First-principles data

rubidium indium titanium chloride RbIn$_2$TiCl$_6$ (R3, #146) by BLYP => calculated VBM–CBM gap 0.00 eV
Fe9Al2Ga (C2/m), C2/m order by HSE06 => calculated VBM–CBM gap 0.00 eV
silver antimonide Ag$_3$Sb$_2$ (Ibam, #72) by HSEsol => calculated VBM–CBM gap 0.00 eV
lanthanum yttrium oxide La$_7$YO$_{12}$ (Pm, #6) by HSE06 => calculated VBM–CBM gap 3.75 eV
Na5CuN2 (I4/mmm), at 4 GPa by vdW-DF-C09 => calculated VBM–CBM gap 0.00 eV
magnesium titanium nitride MgTi$_2$N (C2/m, #12) by WC => calculated VBM–CBM gap 0.00 eV
barium aluminum iron oxide BaAl$_2$Fe$_2$O$_7$ (P6$_3$/m, #176), at 4.5 gigapascals by HSE06 => calculated VBM–CBM gap 3.29 eV
niobium molybdenum telluride Nb$_2$MoTe$_6$ (C2/m, #12), +1% biaxial strain parallel to (100) by OFR2 => calculated VBM–CBM gap 0.00 eV
C$_4$H$_3$Cl$_2$NS (P2$_1$/c, #14) by HSE06+D3(BJ) => calculated VBM–CBM gap 4.32 eV
HfMnSe4 (C2/m) by HSE06 => calculated VBM–CBM gap 0.00 eV
aluminium nitride (P6$_3$/mmc, #194) by GW (G₀W₀@PBE) => calculated VBM–CBM gap 3.36 eV; vs measured: AlN (hexagonal): band gap 6.2 eV (300 K, direct)
Ni-Ag-Pd-In compound NiAgPd$_2$In$_2$ (P3m1, #156), +1% biaxial strain parallel to (11$\bar{2}$0) by r2SCAN => calculated VBM–CBM gap 0.00 eV
CaZnSiGeN$_4$ (I$\bar{4}$, #82), under biaxial strain of +2% in the (001) plane, other dimensions fixed by HSE06 => calculated VBM–CBM gap 3.28 eV
FeIrN4 (P21212) by HSEsol => calculated VBM–CBM gap 0.00 eV
Nb-Ti-Mo compound NbTi$_6$Mo (P4/mmm, #123), using the NbW$_6$Mo cell parameters by PBEsol => calculated VBM–CBM gap 0.00 eV
silver gallium disulfide (R$\bar{3}$m, #166), under +2.25% shear between [11$\bar{2}$0] and [1$\bar{1}$00] by HISS => calculated VBM–CBM gap 2.02 eV; vs measured: unstrained AgGaS2 (chalcopyrite, I-42d): band gap 2.55 eV
InAlP2 (P-4m2), at 2 GPa by PBE0@PBE => calculated VBM–CBM gap 2.86 eV; vs measured: In0.5Al0.5P (zincblende random alloy, F-43m): smallest direct gap 2.6 eV (film, low-temperature optical absorption)
thallium ytterbium bromide TlYbBr$_3$ (Pm$\bar{3}$m, #221) by HSE06 (remark: doubtful: two programs disagree under PBEsol; 4f levels left out) => calculated VBM–CBM gap 4.37 eV
ordered Zr$_{0.5}$Ti$_{0.5}$Se$_2$ (P2/m, #10), under biaxial strain of -3% in the (001) plane, other dimensions fixed by LDA => calculated VBM–CBM gap 0.00 eV
1T-TiTe2 (P-3m1), +1% uniaxial strain along [11-20], other dimensions held by TASK => calculated VBM–CBM gap 0.00 eV; vs measured: unstrained TiTe2 (P-3m1): band gap 0 eV (metallic, no gap)
TiZrSnS6 (R3) by rev-vdW-DF2 => calculated VBM–CBM gap 0.21 eV
Al$_4$B$_3$P$_7$ (Imm2, #44) by HSE06 => calculated VBM–CBM gap 1.47 eV
Gd-Ag-In compound GdAg$_2$In (P4/mmm, #123), ordered, space group P4/mmm, 33% unlike pairs by HISS => calculated VBM–CBM gap 0.00 eV
Cr-Mn-Co-Al compound CrMnCo$_4$Al$_2$ (P4/mmm, #123) by HSE06 (remark: doubtful: the cell isn't fully relaxed) => calculated VBM–CBM gap 0.00 eV